- InGaAl₂S₆ (indium gallium aluminum sulfide) (C2/c, #15), neutral missing sulfur atom (next to 1 Al, 1 Ga and 1 In), 40-atom supercell, referenced to the pure elements: DFT (r2SCAN) E_f 2.19 eV
- ZrPd₉Sb₂ (zirconium palladium antimonide) (P4/mmm, #123), neutral missing palladium atom (site 4 of 4), 24-atom supercell, referenced to the pure elements: AM05 (remark: doubtful: it includes the strain energy of another functional's geometry) E_f 1.85 eV
- ramsdellite TiO₂ (Pnma, #62), oxygen-site selenium (site 1 of 2), on 1 of 16 sublattice sites: BLYP calculated largest eigenvalue gap in the neighborhood of the Fermi level 1.458 eV, calculated energy separation between the highest filled and lowest empty states 1.458 eV; vs experiment: undoped TiO2 (anatase, I41/amd): band gap = 3.2 eV (bulk value)
- Zr₆AlC₄ (zirconium aluminum carbide) (P2₁/m, #11), neutral missing carbon atom (site 1 of 2), supercell of 44 atoms: DFT-PBEsol DOS near EF (about ±0.4 eV) 0.411 states/eV per atom
- MgHf2C (R-3m), (11-20) surface, 4.9 Å film: DFT (r2SCAN) mean NN distance 2.390 Å, geometric slab thickness excluding atomic radii 3.088 Å, minimum nearest-neighbour distance 2.122 Å
- Co₄NiIn₅ intermetallic (P4/mmm, #123), (110) face, film thickness 8.7 Å: hybrid DFT (HSE06) (remark: doubtful: it includes the strain energy of another functional's geometry) surface energy γ 0.41 J m⁻²
- A15 Ta₃Sn, tin-site antimony, on 1 of 16 sublattice sites: DFT (r2SCAN) DOS near EF (about ±0.4 eV) 0.893 states/eV per atom
- Cd3HgZn3S7 (R3m), neutral Zn vacancy (site 1 of 3), 42-atom cell: r2SCAN+D3(BJ) (remark: doubtful: the moment doesn't fit the electron count, so bands are partly filled on this k-mesh) total spin moment per cell 1.75 μB, largest single-site spin moment (m_max) 0.288 μB
- MnRhCoGa intermetallic (F4̄3m, #216), (110) face, film thickness 4.1 Å: hybrid DFT (HSE06) calculated energy band gap 0.00 eV
- LaNiSiN (P4/nmm, #129), neutral silicon on the nickel site, 32-atom supercell, referenced to the pure elements: PET-OMat-S (machine-learned potential) E_f 0.94 eV
- ZrCu4Al (F-43m), Cd substituting for Al, 25% Cd: HISS DOS near EF (about ±0.4 eV) 0.357 states/eV per atom
- Ga2S2Te, I substituting for Te in a sheet, 1 in 12: DFT (r2SCAN) a-axis lattice constant 3.667 Å, distance between the outermost atomic planes 6.375 Å, average distance from the dopant site to its 6 nearest neighbors 3.047 Å, change in the in-plane area per atom 0.306 %
- ScHf₂Rh₄Zn intermetallic (R3̄m, #166), (101̄0) face, film thickness 3.9 Å: hybrid DFT (HSE06) WF 3.73 eV
- MgZr₃N (magnesium zirconium nitride) (Pmmm, #47), neutral missing nitrogen atom, supercell of 30 atoms: DFT (r2SCAN) DOS near EF (about ±0.4 eV) 0.658 states/eV per atom
- Mn₂Cr₃FeO₈ (manganese chromium iron oxide) (R3̄m, #166), neutral missing chromium atom, supercell of 28 atoms: r2SCANh total spin moment per cell 2 μB, largest single-site spin moment (m_max) 4.170 μB
- BaZnSe2 (Pnma), (001) surface, 22.8 Å film: hybrid DFT (HSE06) mean NN distance 2.602 Å, geometric slab thickness excluding atomic radii 21.84 Å, minimum nearest-neighbour distance 2.341 Å
- Hf₃S₃Se₂Te (P3m1, #156), tellurium-site arsenic, on 1 of 4 sublattice sites: r2SCAN+D3(BJ) a-axis lattice constant 3.700 Å, lattice parameter c 18.48 Å, average distance from the dopant site to its 3 nearest neighbors 2.677 Å, volume change per atom -1.087 %
- NiCuF6 (R-3), (11-20) surface, 9.7 Å film: vdW-DF-cx WF 8.84 eV
- MnC₂N₂S₂ (P1̄, #2), neutral nitrogen on the carbon site, supercell of 28 atoms: r2SCAN+rVV10 total spin moment per cell 1 μB, largest single-site spin moment (m_max) 4.410 μB
- FeTeSe (P2/m, #10), neutral missing selenium atom, supercell of 24 atoms: hybrid DFT (HSE06) (remark: doubtful: the k-points may have missed a band edge, or a crossing of bands) calculated largest eigenvalue gap in the neighborhood of the Fermi level 0.340 eV, calculated energy separation between the highest filled and lowest empty states 0.340 eV
- V2MoCr (P4/mmm): SevenNet-0 (machine-learned potential) mean atomic volume 13.5 A^3/atom
- VNb2TaC4 (P4/mmm), W substituting for Nb, 1 in 8: DFT (r2SCAN) a-axis lattice constant 4.406 Å, lattice parameter c 4.405 Å, average distance from the dopant site to its 6 nearest neighbors 2.179 Å, volume change per atom -0.473 %
- La2SnGe2 (P4/mbm), neutral Sn-on-Ge antisite, 30-atom cell: DFT (r2SCAN) DOS near EF (about ±0.4 eV) 0.429 states/eV per atom
- SrAuAg (P-6m2): DFT-PBEsol elastic tensor component C13 32.86 GPa, elastic tensor component C33 48.59 GPa, elastic tensor component C44 22.30 GPa, Poisson's ratio (Voigt–Reuss–Hill average) 0.331, longitudinal wave velocity of the polycrystalline aggregate 3.001 km s⁻¹, isotropic aggregate VS 1.508 km s⁻¹
- W₂IrPt intermetallic (P4/mmm, #123), neutral platinum on the tungsten site, supercell of 36 atoms: DFT-PBEsol DOS near EF (about ±0.4 eV) 0.672 states/eV per atom
- Sc₂Se₃ (scandium selenide) (C2/c, #15), neutral missing selenium atom (site 2 of 2), supercell of 30 atoms: DFT (LDA) (remark: doubtful: the moment doesn't fit the electron count, so bands are partly filled on this k-mesh) total spin moment per cell 0.892 μB, largest single-site spin moment (m_max) 0.245 μB
- Ta₃NbSn₂O₁₂ (tantalum niobium tin oxide) (P1, #1): DFT (r2SCAN) calculated energy band gap 2.21 eV
- NaFeF3 (Pnma): hybrid DFT (HSE06) a-axis lattice constant 5.640 Å, b-axis length 8.000 Å, lattice parameter c 5.477 Å, crystal density 3.651 g/cm³, mean NN distance 2.077 Å, minimum nearest-neighbour distance 1.998 Å; vs experiment: a = 5.658, b = 7.886, c = 5.494 Å (X-ray powder diffraction, on the paper's own axes)
- Ca3Pt7Zn2 (C2/m), neutral Zn vacancy, 36-atom cell, from the pure elements: r2SCAN+SOC (remark: doubtful: it includes the strain energy of another functional's geometry) E_f 1.58 eV
- Co2Pt5Ni3 (C2/m): EAM (force field) (remark: without LO-TO splitting) highest optical phonon frequency at Γ 245 cm-1
- TlTaSe₃ (thallium tantalum selenide) (Pnma, #62), (001) face, film thickness 22.1 Å: DFT (r2SCAN) calculated smallest valence-to-conduction band gap at the same k-point 0.607 eV
- PbSnSSe (R3m), (11-20) surface, 10.5 Å film: DFT (r2SCAN) (remark: doubtful: the cells may differ in a second way, such as a distortion that only some of them made, so their differences needn't come from the stated change) surface energy γ 0.32 J m⁻²